First-principles data

At the LDA level, orthorhombic Hg₂Zn₂SSe₂Te (space group #25) shows a volume of 25.2 Å³/atom.
According to LAK, tetragonal Ti₃CN₂ (space group #139) (remark: doubtful: it includes the strain energy of another functional's geometry) has a formation energy of -1.58 eV/atom.
According to TPSSh, Cs2Te5 (space group C2/m) has a calculated band gap of 1.11 eV.
At the HSEsol level, monoclinic CuRhTe₄ (space group #10) (+0.8% axial strain in the [100] direction) shows a volume of 24.4 Å³/atom.
According to LDA, gamma-titanium aluminide (space group #123) (remark: without LO-TO splitting) has a highest zone-center phonon frequency of 317 cm-1.
According to PBEsol, half-Heusler CdLiP has a formation energy of -0.47 eV/atom.
At the revTPSS level, cubic SnAu₄In₃ (space group #229) shows a calculated band gap of 0.00 eV.
According to PBEsol, trigonal In₃Rh₂ (space group #164) (remark: without LO-TO splitting) has a highest zone-center phonon frequency of 202 cm-1.
According to PBEsol, Mn2FeAl (space group F-43m) (remark: doubtful) has an elastic Debye temperature of 501.7 K.
At the rSCAN level, β-MoGe2 (space group I4/mmm) shows a volume of 15.1 Å³/atom. Measurements on MoGe2 (Pnma) find a volume of 15.65 Å³/atom (diffraction).
According to PBEsol+DMFT, cubic NiCu₃ (space group #221) has a calculated band gap of 0.00 eV. Experiment gives Cu0.75Ni0.25 (alloy, Fm-3m) a band gap of 0 eV (metallic, no gap).
According to r2SCAN+D3(BJ), monoclinic ZrTe₂S₆ (space group #12) (under biaxial strain of -3% in the (001) plane) has a longest distance from Zr to its first shell of neighbours of 2.580 Å and a strain normal to the (001) plane of 1.346 %.
According to PBEsol, Y2Ni2Te (space group P-6m2) (-2% biaxial strain in the (0001) plane) has a volume of 21.0 Å³/atom.
At the SG4 level, tetragonal InAuSc₂ (space group #123) shows a volume of 20.4 Å³/atom.
According to HSE06, Ta2AlC MAX phase (space group P63/mmc) (+2.4% biaxial strain in the (10-10) plane, other dimensions held) has a density of states within about 0.2 eV of the Fermi level of 0.303 states/eV per atom, an energy relative to the unstrained cell of 24.14 meV/atom and a mean in-plane stress, positive in tension of 10.57 GPa.
At the PET-OMAD-S+D3(BJ) (machine-learned potential) level, rhombohedral Sn₃SeS₅ (space group #146) shows a volume of 21.5 Å³/atom.
At the HSE06+D3(BJ) level, monoclinic CH₅NO₂ (space group #7) (at 3 GPa) shows a calculated smallest direct gap of 6.226 eV.
According to r2SCAN, RuSn4P4 (space group P1) has a mean electron effective mass of 0.25 m_e.
At the PBEsol level, rhombohedral AgBa₂P (space group #160) shows a volume of 36.4 Å³/atom.
At the LDA level, YGaO3 (space group R3c) shows a bulk modulus of 177 GPa.
At the PBEsol level, BaMg4GeSi2 (space group P4/mmm) shows a formation energy of -0.36 eV/atom.
According to LDA, chalcopyrite silver gallium selenide has a volume of 23.9 Å³/atom. As measured, it has a volume of 24.26 Å³/atom (diffraction).
At the rVV10 level, tetragonal ordered Ta₁.₂₅Nb₀.₇₅Se (space group #107) shows a density of states within about 0.4 eV of the Fermi level of 0.616 states/eV per atom, a shear modulus (Hill average) of 43.58 GPa, a Young's modulus (Hill average) of 109.9 GPa, a highest zone-centre vibration of the computed cell of 226.0 cm⁻¹, an energy of mixing from Ta2Se and Nb2Se in the P4/nmm structure of -27.53 meV/atom and a Poisson's ratio (Hill average) of 0.261.
According to LDA, tetragonal Sr₃AsFBr₂ (space group #123) (remark: doubtful: it includes the strain energy of another functional's geometry) has a formation energy of -2.20 eV/atom.